Simulation summary

| Compound | Space group | Case | Method | Remark | Result | experiment |
|---|---|---|---|---|---|---|
| tetragonal AuCsCl₃ perovskite | I4/mmm, no. 139 | using the r2SCAN-rVV10 relaxed structure | G0W0 and the Wannier-Mott model, for the lowest exciton, which may be dark or indirect | with the binding by the Wannier–Mott model | calculated optical (excitonic) gap 1.11 eV | - |
| Hf2AuAl3 | Fmmm | 197Au Mössbauer spectrum | DFT (r2SCAN) | - | Au quadrupole splitting 0.25 mm/s; V_zz at the Au nucleus 2.34 ×10²¹ V/m²; electric field gradient asymmetry η at the gold nucleus 0.01 | - |
| Ta₂FeS₆ | Cm, no. 8 | holes in the valence band | HSE06 with spin–orbit coupling | - | maximum S²σ/τ at 300 K 8.6 ×10¹⁰ W/(m K² s); maximum S²σ/τ at 600 K 17 ×10¹⁰ W/(m K² s); maximum S²σ/τ at 900 K 29 ×10¹⁰ W/(m K² s) | - |
| Mo₂Ag₂O₇ | P1̄, no. 2 | - | GW (G0W0 from r²SCAN) | - | calculated E_g 3.4 eV | band gap = 2.63 eV (diffuse reflectance) |
| AuLaSb₂ | P4/nmm, no. 129 | electron carriers | r²SCAN with spin–orbit coupling | The undoped crystal's own electrons and holes change the coefficient by 10 μV/K or more up to 10²¹ per cm³ at 300 K, up to 10²¹ at 600 K and up to 10²¹ at 900 K, and the second set's often at heavier doping and lower temperature too. Those values hang on the overlap, and on giving electrons and holes the same relaxation time. r2SCAN can close a real gap. HSE06 gives these bands no gap | thermoelectric power at 600 K and a carrier density of 1e+18 cm⁻³ -20 μV K⁻¹; thermoelectric power at 600 K and a carrier density of 1e+19 cm⁻³ -20 μV K⁻¹; thermoelectric power at 600 K and a carrier density of 1e+20 cm⁻³ -19 μV K⁻¹ | - |
| Nb₃IrS₈ | C2/m, no. 12 | - | r²SCAN+rVV10 | - | V_zz at the Ir nucleus -12.0 ×10²¹ V/m²; electric field gradient asymmetry η at the iridium nucleus 0.08; Ir quadrupolar coupling constant C_Q (absolute value) 237 MHz; highest-frequency Ir NQR line 118 MHz | - |
| Sc3PbB | Pm-3m | electrons | HSE06 with spin–orbit coupling | - | thermoelectric power at 600 K and a carrier density of 1e+18 cm⁻³ 24 μV K⁻¹; thermoelectric power at 600 K and a carrier density of 1e+19 cm⁻³ 23 μV K⁻¹; thermoelectric power at 600 K and a carrier density of 1e+20 cm⁻³ 15 μV K⁻¹ | - |
| Rh₄CrMo₃ | I4/mmm, no. 139 | - | DFT (r2SCAN) | With all its spins parallel, the crystal lies 46 meV per spin above this order in r2SCAN, which is far more than in the model. So its spins don't follow the model, and none of these values can be relied on | antiferromagnetic-to-paramagnetic transition temperature 356 K; magnetic transition temperature (MFA) 480 K; Curie-Weiss temperature θ_CW 349 K; magnon bandwidth 160 meV; maximum magnon velocity 28 km/s | - |
| BiSb₃Te₆ | Cm, no. 8 | Te-on-Sb antisite defect, Wyckoff position 2a (0.5, 0, 0.5) | hybrid DFT (HSE06) | - | (+1/0) donor level above the valence band 0.36 eV; (+1/0) donor level below the conduction band 0.15 eV; (0/−1) acceptor level above the valence band 0.38 eV; (0/−1) acceptor level below the conduction band 0.14 eV | - |
| Ru(0001)/Si₃N₄(101̄0) (α-silicon nitride type) interface | - | - | r²SCAN+rVV10 | this method failed its lab check | ideal work of separation 2.32 J/m²; work of adhesion W_ad (at most 2γ_metal) 2.32 J/m²; equilibrium contact angle 107 ° | - |
| AlZn₂AuSr | I4mm, no. 107 | - | DFT (r2SCAN) | - | V_zz at the Au nucleus -6.51 ×10²¹ V/m²; electric field gradient asymmetry η at the gold nucleus 0.00 | - |
| ordered Sc₀.₁₂₅Al₀.₈₇₅N | Cm, no. 8 | - | DFT (r2SCAN) | signs depend on the cell's orientation | ionic contribution to the electro-optic coefficient r53 -0.31 pm/V; ionic contribution to the electro-optic coefficient r51 0.04 pm/V | - |
| PtCo₄Hf₅ | P4/mmm, no. 123 | - | DFT (r2SCAN) | - | V_zz at the Pt nucleus -15.3 ×10²¹ V/m²; electric field gradient asymmetry η at the platinum nucleus 0.00 | - |
| SnHgAg₂Te₂Se₂ | C2, no. 5 | - | GW (G0W0 from HSE06) | - | calculated smallest direct gap 0.64 eV | - |
| ScB₂C₂ | Pbam, no. 55 | electron carriers | r²SCAN with spin–orbit coupling | The undoped crystal's own electrons and holes change the coefficient by 10 μV/K or more up to 10²¹ per cm³ at 300 K, up to 10²¹ at 600 K and up to 10²¹ at 900 K, and the second set's often at heavier doping and lower temperature too. Those values hang on the overlap, and on giving electrons and holes the same relaxation time. r2SCAN can close a real gap | maximum S²σ/τ at 300 K 0.30 ×10¹⁰ W/(m K² s); maximum S²σ/τ at 600 K 0.96 ×10¹⁰ W/(m K² s); maximum S²σ/τ at 900 K 1.7 ×10¹⁰ W/(m K² s) | - |
| LaIr | P63/mmc | - | DFT (r2SCAN) | - | Ir quadrupolar coupling constant C_Q (absolute value) 876 MHz; highest-frequency Ir NQR line 438 MHz | - |
| RuSrBa₂O₆ | Fm3̄m, no. 225 | - | DFT (r2SCAN) | - | magnetic Curie temperature 88 K | - |
| B₂CS | I4̄2d, no. 122 | interstitial B | r²SCAN with HSE06 band edges | further charges may be stable | (+1/0) donor level above the valence band 1.31 eV; (+1/0) donor level below the conduction band 0.91 eV | - |
| La₂(C₃H₂O₆)₃·6H₂O | R32, no. 155 | - | r²SCAN+rVV10 | - | √⟨u_c²⟩ of La at 298 K 0.092 Å; √⟨u_⊥c²⟩ of La at 298 K 0.097 Å; √⟨u_c²⟩ of H at 298 K 0.189 Å; √⟨u_⊥c²⟩ of H at 298 K 0.190 Å; √⟨u_c²⟩ of C at 298 K 0.111 Å; √⟨u_⊥c²⟩ of C at 298 K 0.113 Å | - |
| Al₄Fe₅Mn | Pmm2, no. 25 | - | r²SCAN with spin–orbit coupling | - | manganese orbital moment m_orb for S ∥ a 0.014 μB; Mn orbital moment for magnetization along the b axis 0.008 μB | - |
| Rb₂P₃ | Fmmm, no. 69 | electron carriers | HSE06 with spin–orbit coupling | - | maximum S²σ/τ at 300 K 6.5 ×10¹⁰ W/(m K² s); maximum S²σ/τ at 600 K 17 ×10¹⁰ W/(m K² s); maximum S²σ/τ at 900 K 27 ×10¹⁰ W/(m K² s) | - |
| MoVAlO₇ | Pnma, no. 62 | holes in the valence band | r²SCAN with spin–orbit coupling | - | maximum S²σ/τ at 600 K 12 ×10¹⁰ W/(m K² s); maximum S²σ/τ at 900 K 15 ×10¹⁰ W/(m K² s) | - |
| AlGaAg₂O₄ | P3̄m1, no. 164 | Al-on-Ga antisite defect, chemical potentials set by the host's decomposition products | r²SCAN with HSE06 band edges | - | ΔH_f (E_F = E_VBM + E_g/2) -0.04 eV | - |
| LiK₂BO₃ | C2, no. 5 | - | DFT (r2SCAN) | - | √⟨u²⟩ per Cartesian component for K at 298 K 0.144 Å; √⟨u²⟩ per Cartesian component for Li at 298 K 0.117 Å; √⟨u²⟩ per Cartesian component for B at 298 K 0.102 Å; √⟨u²⟩ per Cartesian component for O at 298 K 0.124 Å | - |
| MnGa4Al | I4/mcm | - | r²SCAN with spin–orbit coupling | - | Mn orbital moment for magnetization along the c axis 0.015 μB; manganese orbital moment m_orb for S ∥ a 0.019 μB | - |
| AuAg₂Sr | R3m, no. 160 | - | DFT (r2SCAN) | - | V_zz at the Au nucleus 21.7 ×10²¹ V/m²; electric field gradient asymmetry η at the gold nucleus 0.00 | - |
| Co₂La₄Ca₃ | C2/m, no. 12 | - | DFT (r2SCAN) | - | total magnetic moment per atom 0.0 μB/atom | - |
| NiDy₂BaO₅ | Immm, no. 71 | - | DFT (r2SCAN) | - | magnon bandwidth 74 meV; maximum magnon velocity 42 km/s | - |
| MgSr₂Ge₂O₇ melilite | - | Ge-on-Mg antisite defect | r²SCAN with HSE06 band edges | further charges may be stable | emission FWHM at 300 K for hole capture in charge state 0 0.80 eV | - |
| GaNbFe₂ | P4/mmm, no. 123 | - | r²SCAN with spin–orbit coupling | - | magnetocrystalline anisotropy energy per unit volume 1.03 MJ/m³; magnetocrystalline energy 0.18 meV per magnetic atom | - |
| AlMn₃KO₈ | Cm, no. 8 | - | r²SCAN+U | - | Curie-Weiss temperature θ_CW 18 K; maximum magnon velocity 2.3 km/s | - |
| Au₂BaSi | I4̄2d, no. 122 | Mössbauer signal from 197Au nuclei | DFT (r2SCAN) | - | Au quadrupole splitting -4.90 mm/s; V_zz at the Au nucleus -43.5 ×10²¹ V/m²; electric field gradient asymmetry η at the gold nucleus 0.61 | - |